Computed values

PBEsol gives Ta3Hg2C2 in R-3m a volume per atom of 15 Å^3/atom.

r2SCAN gives Nb₃IrB₄ in Pmmm a volume per atom of 11 Å^3/atom.

r2SCAN predicts that Ba₃Cu₄Si₂ in P-62m has a volume per atom of 25 Å^3/atom.

PBEsol gives BaAc4NiS4 in Cmcm a volume per atom of 28 Å^3/atom.

r2SCAN predicts that ordered Cu₂Cd₀.₅Zn₀.₅GeO₄ in P2/c has a volume per atom of 12 Å^3/atom.

r²SCAN+rVV10 predicts that BaLuGaO₂Se₂ in P2₁/c has a volume per atom of 22 Å^3/atom.

r2SCAN gives Hf₁₀Pt₃B₁₇ in Amm2 a volume per atom of 11 Å^3/atom.

r²SCAN+rVV10 predicts that CsSn₁₅Te₁₅F in P1 has a volume per atom of 32 Å^3/atom.

r2SCAN predicts that ordered Ba₀.₅Ca₀.₅O₂ in P4/mbm has a volume per atom of 15 Å^3/atom.

PBEsol gives Tc3Si in C2/m a volume per atom of 13 Å^3/atom.

HSE06+D3 predicts that WS₂ in P6₃/mmc has a volume per atom of 17 Å^3/atom. Experiment gives it a volume of 17.68 Å³/atom (diffraction).

r2SCAN predicts that Zn₂As₂O₇ in C2/c has a volume per atom of 12 Å^3/atom.